DFT results

intermetallic BaEu4Y4 (space group I4/mmm) by HSE06 => net magnetic moment 3.65 μB/atom
lanthanum lutetium oxide (LaLuO3) (space group P3m1) by AM05 => hole mass (harmonic mean over directions) 1.095 m_e
intermetallic MnAl6Pb2 (space group P-62m) by WC => net magnetic moment 0.06 μB/atom
Mg3Cd3S4Se2 (space group P3m1) by PET-OMAD-S (machine-learned potential) (remark: without LO-TO splitting) => highest zone-center phonon frequency 361 cm-1
MgSiO3 post-perovskite (space group Cmcm) by vdW-DF => theoretical band gap 4.50 eV; vs lab value: MgSiO3 (enstatite, Pbca): band gap 8.8 eV (300 K, normal-incidence specular reflectance)
Y3IrAl3SnGe (space group P-6), -1.5% uniaxial strain along [11-20] by HSE06 => density of states within about 0.2 eV of the Fermi level 0.203 states/eV per atom, energy relative to the unstrained cell 1.940 meV/atom, uniaxial stress, positive in tension -2.093 GPa
RbCdCl2Br (space group P4/mmm) by r²SCAN => formation energy -1.66 eV/atom
intermetallic Pd2CuGa (space group P4/mmm), +1.6% biaxial strain in the (001) plane by PBEsol => volume 13.7 Å³/atom
Sc6P2SbAs3 (space group Cm) by PET-OMat-S (machine-learned potential) => bulk modulus 83 GPa
Mn6SSeTe4 (space group P3m1) by PBEsol => net magnetic moment 2.45 μB/atom
indium manganese gallium hydride (InMnGaH6) (space group P312) by PBEsol+DMFT => largest lasting moment of a d shell in the paramagnet 1.078 μB, largest instantaneous moment of a d shell 1.905 μB, mass enhancement of the quasiparticles 2.544
zinc-blende MgTe, +0.5% biaxial strain in the (110) plane by BLYP => theoretical smallest direct gap 2.256 eV; vs lab value: unstrained MgTe (F-43m): band gap 3.5 eV (quoted in the Experimental column of Table 1)
HgCoC4N4Se4 (space group I-4), +0.8% biaxial strain in the (001) plane by PET-OMat-S+D3(BJ) (machine-learned potential) (remark: doubtful: it relaxed to a cell whose proportions differ from the given one's by over 8%) => volume 21.1 Å³/atom; vs lab value: unstrained HgCoC4N4Se4 (I-4): volume 21.00 Å³/atom (213 K, diffraction)
Ruddlesden–Popper K2SrTa2O7, -3% uniaxial strain along [110], other dimensions held by PET-MAD-S 1.6 (machine-learned potential) => energy relative to the unstrained cell 10.32 meV/atom, uniaxial stress, positive in tension -7.881 GPa
V3Cr3Ge2 (space group R32), +0.8% biaxial strain in the (0001) plane by r²SCAN => theoretical band gap 0.00 eV
Cd7STe6 (space group R3m), +0.5% biaxial strain in the (0001) plane by HSE06 => volume 34.0 Å³/atom